Computed values

Compound, Symmetry, Method, DOS within ~0.4 eV of EF [states/eV per atom], Spin polarization near EF [%], Maximum local spin moment [μ_B], measured
SmRh2, Fd-3m, BEEF-vdW, 2.656, 74.92, 5.429, -
VMoO5, "P4/n, No. 85", r2SCAN, 0.032, 55.42, 0.720, "ordered moment = 0.41 μB (for V, 2 K, neutron powder diffraction)"